Task: estimate the PET-OMAD-S (machine-learned potential) result for intermetallic Rh2Pt5 (C2/m).
Answer: volume per atom 14.6 Å³ per atom

Q: What does PBEsol give for inverse spinel Mg2TiO4 (Imma) (-1.5% biaxial strain in the (010) plane)?
A: The volume per atom is 10.5 Å³ per atom.

Task: estimate the SevenNet-l3i5 (machine-learned potential) result for NaTi2O4 (Pnma).
Answer: volume per atom 10.8 Å³ per atom
When it is measured, the volume is 10.51 Å³/atom (diffraction).

Task: estimate the MACE-MPA-0 (machine-learned potential) result for Nb3Ru5Cu4 (Pmmm).
Answer: volume per atom 14.2 Å³ per atom

Task: estimate the PBEsol result for In2Al4N3As3 (Cm).
Answer: volume per atom 17.4 Å³ per atom

Task: estimate the MACE-MPA-0 (machine-learned potential) result for Fe2Co3Ga (P-3m1) (+1% biaxial strain in the (0001) plane).
Answer: volume per atom 11.9 Å³ per atom

Q: What does r2SCAN give for wurtzite-derived BeSiN2 (-1.5% biaxial strain in the (010) plane)?
A: The volume per atom is 8.2 Å³ per atom.
As measured, unstrained BeSiN2 (Pna21) has a volume of 8.36 Å³/atom (diffraction).

Q: What does HSE06 give for AgCu2Sn4 (C2/m)?
A: The volume per atom is 21.3 Å³ per atom.